{"compound": "VSSe", "space_group": "Cm", "method": "DFT (LDA)", "magnetic moment [μB per atom]": 0.2}
{"compound": "MnAu2", "space_group": "I4/mmm", "measured": "saturation moment per atom = 1.16 μB (in a saturating field, field-induced ferromagnetic state, above 20 kOe)", "method": "DFT-HSE06", "magnetic moment [μB per atom]": 1.5}
{"compound": "VCrO2", "space_group": "R-3m, #166", "method": "r2SCAN+SOC", "remark": "not the ground state", "magnetic moment [μB per atom]": 1.3}
{"compound": "Y2CoPt", "space_group": "P4/mmm, #123", "system": "on the lattice of Y2CoNi", "method": "DFT-PBEsol", "magnetic moment [μB per atom]": 0.1}
{"compound": "YMnNi4", "space_group": "F-43m", "method": "DFT-r2SCAN", "magnetic moment [μB per atom]": 0.9}
{"compound": "V6NiSi", "space_group": "Pm-3, #200", "method": "DFT-r2SCAN", "magnetic moment [μB per atom]": 0.3}
{"compound": "CrAl3", "space_group": "I4/mmm, #139", "method": "DFT (LDA)", "remark": "not the ground state", "magnetic moment [μB per atom]": 0.4}
{"compound": "iron triiodide", "space_group": "P-31m, #162", "method": "rVV10", "magnetic moment [μB per atom]": 0.2}
{"compound": "UCu2Si2", "space_group": "I4/mmm, #139", "measured": "net moment = 0.35 μB/atom (at 2 K, by magnetisation measurements, on a single crystal)", "method": "DFT-HSE06", "magnetic moment [μB per atom]": 0.5}
{"compound": "quaternary Heusler MnFeCoGa", "measured": "saturation moment per atom = 0.8 μB (5 K, SQUID magnetometry)", "method": "DFT-r2SCAN", "magnetic moment [μB per atom]": 1.6}
{"compound": "Fe3CoNi12", "space_group": "P4/mmm, #123", "method": "vdW-DF2", "magnetic moment [μB per atom]": 1.1}
{"compound": "MnLi2SiTe4", "space_group": "I-42m, #121", "method": "DFT-PBEsol", "magnetic moment [μB per atom]": 0.6}
{"compound": "TlTiSe2", "space_group": "C2/c, #15", "method": "Hartree-Fock", "magnetic moment [μB per atom]": 0.2}
{"compound": "B2 cobalt monosilicide", "system": "spins ferromagnetic", "method": "WC", "magnetic moment [μB per atom]": 0.3}
{"compound": "MgCrRh4Ga2", "space_group": "P4/mmm, #123", "method": "DFT (LDA)", "magnetic moment [μB per atom]": 0.0}
{"compound": "Fe2Ga2O5", "space_group": "P-3m1", "system": "spins alternating (11-20) planes", "method": "DFT-r2SCAN", "magnetic moment [μB per atom]": 0.0}
{"compound": "Ca5CrSe6", "space_group": "C2/m, #12", "method": "EV93", "magnetic moment [μB per atom]": 0.3}
{"compound": "Fe3PtNi2", "space_group": "Cmmm", "system": "+3.6% shear strain between [001] and [100]", "method": "AM05", "magnetic moment [μB per atom]": 1.6}
{"compound": "Zr2VS4Te2", "space_group": "Cm", "method": "DFT (LDA)", "magnetic moment [μB per atom]": 0.1}
{"compound": "La6IrO12", "space_group": "R-3, #148", "system": "+3% biaxial strain in the (0001) plane", "method": "DFT-PBEsol", "magnetic moment [μB per atom]": 0.2}
{"compound": "VOF", "space_group": "P41212", "method": "OFR2", "magnetic moment [μB per atom]": 0.7}
{"compound": "Fe4PtAl2", "space_group": "R-3m, #166", "system": "at 2 GPa", "method": "DFT-r2SCAN", "magnetic moment [μB per atom]": 1.3}
{"compound": "Fe2Pd2Ni3", "space_group": "C2/m", "system": "+1.6% biaxial strain in the (001) plane", "method": "DFT-r2SCAN", "magnetic moment [μB per atom]": 1.3}
{"compound": "Ti7In4", "space_group": "R-3m, #166", "system": "+1% uniaxial strain along [0001]", "method": "DFT (LDA)", "remark": "doubtful", "magnetic moment [μB per atom]": 0.0}
{"compound": "MnRuZnGa", "space_group": "F-43m, #216", "system": "spins parallel", "method": "DFT-r2SCAN", "magnetic moment [μB per atom]": 0.9}
{"compound": "V2MoO6", "space_group": "P-31m", "system": "on the lattice of Nb2MoO6", "method": "DFT-r2SCAN", "magnetic moment [μB per atom]": 0.4}
{"compound": "MnFe3Co2Pt4", "space_group": "Pmm2", "method": "SCAN+rVV10", "magnetic moment [μB per atom]": 1.9}
{"compound": "CaCu3O4", "space_group": "Cmmm, #65", "method": "DFT-PBEsol", "magnetic moment [μB per atom]": 0.0}
{"compound": "D019 MoCo3", "space_group": "P63/mmc", "method": "DFT-r2SCAN", "magnetic moment [μB per atom]": 0.5}
{"compound": "NiTe2O6F2", "space_group": "P-3, #147", "method": "rev-vdW-DF2", "magnetic moment [μB per atom]": 0.2}
{"compound": "AgTlVF6", "space_group": "F-43m, #216", "system": "-4.5% biaxial strain in the (111) plane", "method": "DFT-PBEsol", "magnetic moment [μB per atom]": 0.1}
{"compound": "MnPtZn2", "space_group": "P4/mmm, #123", "system": "at 2.5 GPa", "method": "BEEF-vdW", "magnetic moment [μB per atom]": 0.9}